Computed values

PET-OMat-S (machine-learned potential) predicts that the lanthanum nickel silicide LaNi₂Si (space group No. 166) has a formation energy of -0.66 eV per atom.
DFT (PBEsol) predicts that CeLaSb₂Te₂ (space group No. 99) (-0.5% [100] uniaxial strain) (remark: doubtful) has a density of states within about 0.2 eV of the Fermi level of 1.036 states/eV per atom and a spin polarisation near the Fermi level of 71.80 %.
PBE+D3(BJ) predicts that the niobium tungsten sulfide NbW₃S₈ (space group No. 187) (remark: doubtful) has a density of states within about 0.4 eV of the Fermi level of 0.187 states/eV per atom.
PET-OMat-S (machine-learned potential) predicts that InGaPSb (space group No. 160) has a shear modulus (Hill average) of 29.28 GPa, a Young's modulus (Hill average) of 73.56 GPa, an elastic constant C11 of 95.83 GPa, an elastic constant C12 of 31.93 GPa, an elastic constant C13 of 23.10 GPa and an elastic constant C33 of 105.0 GPa.
MACE-MPA-0 (machine-learned potential) gives AlPO₄ (space group No. 82) a bulk modulus of 23 GPa. Experimentally, AlPO4 (berlinite, P3121) has a bulk modulus of 36 GPa (single crystal, isothermal, K' assumed 4, diamond anvil cell XRD).
DFT (PBE) gives the Co-Pt-Ni-Al compound CoPt₂NiAl₄ (space group No. 6) a formation energy of -0.68 eV per atom.
DFT-LDA predicts that SnSi₃C₄ (space group No. 160) (remark: doubtful: it includes the strain energy of another functional's geometry) has a formation energy of 0.90 eV per atom.
r2SCAN meta-GGA predicts that B20 RuGe (space group No. 198) (under 2 GPa) has a volume of 14.2 Å³ per atom.
DFT-LDA predicts that rhombohedral graphite (C) (space group No. 166) (biaxially strained by +1% in the (0001) plane) has an energy relative to the unstrained cell of 5.290 meV/atom and a mean in-plane stress, positive in tension of 12.90 GPa.
PET-OMAD-S (machine-learned potential) gives TaWCN (space group No. 157) a volume of 10.5 Å³ per atom.
PBE+D3(BJ) gives the indium aluminum nitride InAlN₂ (space group No. 156) (+2.25% [11̄00] uniaxial strain) a volume of 13.2 Å³ per atom.
DFT (PBE) gives rutile HfO₂ ((001) biaxial strain, ε∥ = +3%, ε⊥ = 0) an energy relative to the unstrained cell of 28.62 meV/atom and a mean in-plane stress, positive in tension of 11.22 GPa.
DFT (PBEsol) gives SnSi₄C₅ (space group No. 156) a bulk modulus of 198 GPa.
PW91 predicts that zinc blende ZnS has a calculated band gap of 2.16 eV. Measurements on it find a band gap of 3.6 eV (β, 0 K).
DFT (PBEsol) gives LaFeTi2O6 (space group I-42m) a magnetic moment of 0.33 μB per atom.
r2SCAN meta-GGA gives the bismuth aluminum oxide BiAlO₃ (space group No. 140) a density of 8.810 g/cm³, a mean distance to the nearest neighbour of 2.013 Å, a lattice constant a of 5.302 Å, a lattice constant c of 7.617 Å and a mean distance from the Bi site to its 4 nearest neighbours of 2.444 Å. When BiAlO3 (perovskite, R3c) is measured, the density is 8.201 g/cm³ (from unit-cell volume).
rigid-ion Morse (force field) gives the scandium aluminum oxide ScAl₃O₆ (space group No. 164) (biaxially strained by -1% in the (0001) plane) an energy relative to the unstrained cell of 2.532 meV/atom and a mean in-plane stress, positive in tension of -4.335 GPa.
SCAN gives the barium calcium lead oxide Ba₂CaPb₃O₉ (space group No. 164) (remark: doubtful: it includes the strain energy of another functional's geometry) a formation energy of -1.84 eV per atom.
DFT (PBEsol) predicts that cubic perovskite SrTiO₃ (under 4.5 GPa) (remark: without LO-TO splitting) has a highest zone-center phonon of 560 cm⁻¹. In experiments on SrTiO3 (cubic perovskite, Pm-3m) at ambient pressure, the highest zone-centre phonon is 546 cm⁻¹ (earlier experimental reports).
revPBE predicts that MoO₂Se (space group No. 123) (under 5 GPa) has a volume of 18.0 Å³ per atom.
PBE+D3(BJ) gives W₃VSSe₇ (space group No. 156) a magnetic moment of 0.07 μB per atom.
DFT (PBEsol) predicts that GaBNSb (space group No. 25) has a calculated band gap of 0.00 eV.
DFT (PBEsol) predicts that rutile IrO₂ has a lattice constant a of 4.485 Å, a lattice constant c of 3.165 Å, a density of 11.70 g/cm³, a mean distance to the nearest neighbour of 1.959 Å, a shortest distance from Ir to its first shell of neighbours of 1.959 Å and a longest distance from Ir to its first shell of neighbours of 1.993 Å. As measured, it has a = 4.49, c = 3.14 Å (rutile) and a density of 11.72 g/cm³ (tetragonal).
DFT (PBE) predicts that a 2D form of Sn₂SSe has an ionization energy of 4.43 eV.